Simulation summary

Task: estimate the HSE06@PBE result for In2Al4P3As3 (space group Cm).
Answer: calculated smallest direct gap 2.321 eV

Task: estimate the PBE result for InAl2GaO6 (space group R3, No. 146) ((0001) plane strained biaxially by +3%, remaining dimensions unchanged).
Answer: electron effective mass 0.26 m_e

Q: What does PBE give for PbSi2N4 (space group I-42d, No. 122)?
A: The volume is 12 Å³/atom.

Q: What does PBEsol give for CdZnO2 (space group P3m1, No. 156) (uniaxial [0001] strain of +2%)?
A: The lattice constant a is 3.345 Å, the lattice constant c is 5.743 Å, the density is 6.258 g/cm³, the mean distance to the nearest neighbour is 2.020 Å, the shortest distance from Zn to its first shell of neighbours is 1.943 Å and the longest distance from Zn to its first shell of neighbours is 2.029 Å.

Task: estimate the PBEsol result for NaSi (space group C2/c, No. 15) (+0.8% biaxial strain parallel to (001)).
Answer: longest distance from Si to its first shell of neighbours 2.484 Å and strain normal to the (001) plane -0.664 %

Task: estimate the rev-vdW-DF2 result for AlBAs2 (space group Pmm2, No. 25).
Answer: volume 22 Å³/atom

As measured, NaBiS2 (alloy, Fm-3m) has a band gap of 1.4 eV (nanostructure, optical absorption).
Q: What does GW (G0W0@PBE) give for NaBiS2 (space group R-3m, No. 166) (uniaxial [11-20] strain of +3%)?
A: The calculated band gap is 1.9 eV.

Q: What does r2SCAN give for Ba3ZrTi2O9 (space group Cmm2, No. 35) (-0.8% biaxial strain parallel to (100))?
A: The energy relative to the unstrained cell is 1.887 meV/atom and the mean in-plane stress, positive in tension is -2.418 GPa.

Experimentally, CsPbBr3 (Pnma) has a volume of 39.83 Å³/atom (diffraction).
Task: estimate the LDA result for CsPbBr3 (space group Amm2, No. 38).
Answer: volume 37 Å³/atom

Experiment gives PtSn2 (Fm-3m) a volume of 22.19 Å³/atom (diffraction).
Task: estimate the PBEsol result for fluorite-type PtSn2.
Answer: volume 22 Å³/atom

Q: What does SevenNet-l3i5 (machine-learned potential) give for Zn2Ge2C3 (space group R3m, No. 160) (remark: without LO-TO splitting)?
A: The highest zone-center phonon is 615 cm-1.

Q: What does PBE give for Hf2Nb (space group P-3m1, No. 164) (pressure: 1 GPa)?
A: The change in volume is -0.829 %.